DFT results

La4As3Te [#65] / r2SCAN meta-GGA / mean atomic volume 30.8 Å³ per atom
Sr2PdTiO6 [#12] / DFT (PBEsol) / mean atomic volume 11.8 Å³ per atom
ZrRuBi [#216] / r²SCAN+rVV10 / mean atomic volume 21.9 Å³ per atom
Ba2SnBrF5 [P4mm] / r2SCAN meta-GGA / mean atomic volume 20.1 Å³ per atom
Sc(CN2)F [#15] / HSE06 hybrid DFT / mean atomic volume 14.0 Å³ per atom
lanthanum sulfide bromide (LaSBr) [#31] / DFT (PBE) / mean atomic volume 30.3 Å³ per atom
K2HgTe2 [#139] / r²SCAN+rVV10 / mean atomic volume 44.5 Å³ per atom
Bi2ScO4Cl [#123] / r²SCAN+rVV10 / mean atomic volume 15.5 Å³ per atom
TiMo2 [#139] / r2SCAN meta-GGA / mean atomic volume 15.7 Å³ per atom
Th2N2ClF [P4/nmm] / r²SCAN+rVV10 / mean atomic volume 17.6 Å³ per atom
CdI2-type hafnium ditelluride / r²SCAN+D4 / mean atomic volume 31.5 Å³ per atom
SrCaGa6 [#119] / r²SCAN+rVV10 / mean atomic volume 21.3 Å³ per atom
C49 TiSi2 [Cmcm] / r2SCAN meta-GGA / mean atomic volume 14.2 Å³ per atom [measured: TiSi2 (Fddd): volume 14.14 Å³/atom (diffraction)]
Na2LuScO4 [R-3m] / r2SCAN meta-GGA / mean atomic volume 12.3 Å³ per atom
SrLaTl2 [#225] / DFT (PBE) / mean atomic volume 33.1 Å³ per atom
Na2ZnP2O7 [P42/mnm] / r2SCAN meta-GGA / mean atomic volume 12.7 Å³ per atom [measured: volume 12.65 Å³/atom (diffraction)]
Na2AlO2 [#166] / r²SCAN+rVV10 / mean atomic volume 12.4 Å³ per atom
As2Te2IBr [#156] / r²SCAN+rVV10 / mean atomic volume 30.3 Å³ per atom
MnH3AsO6 [#173] / r²SCAN+rVV10 / mean atomic volume 8.7 Å³ per atom
H3AsO3 [R3] / r²SCAN+rVV10 / mean atomic volume 11.1 Å³ per atom
LiSr2Zn2Ga [#187] / r2SCAN meta-GGA / mean atomic volume 26.0 Å³ per atom
Cu2ZnSiTe4 [Pmm2] / r²SCAN+rVV10 / mean atomic volume 26.3 Å³ per atom
Y4RuGa [#11] / r2SCAN meta-GGA / mean atomic volume 25.1 Å³ per atom
Ba2CaWO6 [Fm-3m] / r2SCAN meta-GGA / mean atomic volume 14.8 Å³ per atom [measured: Ba2CaWO6 (I4/m): volume 14.76 Å³/atom (diffraction)]